First-principles data

compound & space group & observed & theory & volume [Å³/atom] \\
\hline
orthorhombic Co1 Ga2 Sm1 & Cmmm, No. 65 & - & DFT-r2SCAN & 18.6 \\
monoclinic As1 Te2 & C2/m, No. 12 & - & rev-vdW-DF2 & 29.0 \\
Mn2Pd5Zn & Cmmm & - & DFT-r2SCAN & 14.7 \\
hexagonal B2 K3 O12 Ta3 & P$\bar{6}$2m, No. 189 & volume 13.02 Å³/atom (diffraction) & DFT-r2SCAN & 13.1 \\
tetragonal Cs3 F7 Ni2 & I4/mmm, No. 139 & - & r2SCAN+U & 16.9 \\
tetragonal Bi16 O25 & I$\bar{4}$2m, No. 121 & - & DFT-r2SCAN & 16.6 \\
rhombohedral F16 Mn7 & R$\bar{3}$, No. 148 & - & r2SCAN+U & 13.6 \\
Ge3Te4 & Fd-3m & - & r2SCAN+rVV10 & 30.2 \\
Cd2OS & I-42d & - & DFT-HSE06 & 20.3 \\
orthorhombic Cu1 Mn1 O4 V1 & Cmcm, No. 63 & volume 11.67 Å³/atom (293 K, diffraction) & r2SCANh & 11.4 \\
monoclinic Cu2 Ga2 S3 Se1 & C2, No. 5 & - & DFT-r2SCAN & 19.3 \\
Fe5O7 & Cm & - & r2SCAN+U & 9.8 \\
chalcopyrite zinc tin arsenide & I$\bar{4}$2d, No. 122 & volume 25.04 Å³/atom (diffraction) & DFT-r2SCAN & 25.3 \\
tetragonal Al2 Ge1 Te1 & I$\bar{4}$2d, No. 122 & - & DFT-r2SCAN & 26.8 \\
rhombohedral Hg1 S1 Se1 Zn1 & R3m, No. 160 & - & DFT-r2SCAN & 24.3 \\
orthorhombic TaO(PO$_4$) (tantalum oxyphosphate) & Pnma, No. 62 & TaO(PO4) (P21/c): volume 14.08 Å³/atom (diffraction) & DFT-r2SCAN & 14.6 \\
trigonal Hf1 Nd1 O6 Sb1 & P312, No. 149 & - & DFT-r2SCAN & 14.0 \\
tetragonal LiFeAs (lithium iron arsenide) & P4/nmm, No. 129 & volume 14.94 Å³/atom (100 K, diffraction) & DFT-r2SCAN & 15.7 \\
tetragonal Cs1 Nb4 O6 & P4/mmm, No. 123 & - & DFT-r2SCAN & 13.4 \\
monoclinic Au2 Cs1 Cu1 S2 & C2/m, No. 12 & - & r2SCAN+rVV10 & 27.2 \\
Heusler ScNi$_2$Sn & Fm$\bar{3}$m, No. 225 & volume 15.10 Å³/atom (diffraction) & r2SCAN+rVV10 & 14.8 \\
Sr5Sn2As6 & Pbam & volume 28.80 Å³/atom (150 K, diffraction) & r2SCAN+rVV10 & 28.8 \\
orthorhombic Hg1 Nb2 O6 & Pbcn, No. 60 & - & DFT-HSE06 & 12.5 \\
ScCuCd2 & I4/mmm & - & DFT-r2SCAN & 18.7 \\
K2Zn3S4 & P2/c & - & DFT-r2SCAN & 22.8 \\
rhombohedral B1 Se1 Ta1 & R$\bar{3}$m, No. 166 & - & r2SCAN+rVV10 & 15.1 \\
Y2MgAg3 & P-3m1 & - & DFT-r2SCAN & 22.1 \\
Cd2ZnTe2S & Cmc21 & - & r2SCAN+rVV10 & 28.7 \\
TiSn2 & Fddd & - & DFT-r2SCAN & 22.4 \\
cubic Al1 Mn4 V3 & Im$\bar{3}$m, No. 229 & - & r2SCAN+rVV10 & 13.3 \\
rhombohedral Al3 Hf3 Ti2 & R$\bar{3}$m, No. 166 & - & DFT-r2SCAN & 18.3 \\
Th3P4-type Nd$_3$Te$_4$ & - & volume 29.95 Å³/atom (diffraction) & DFT-r2SCAN & 31.2 \\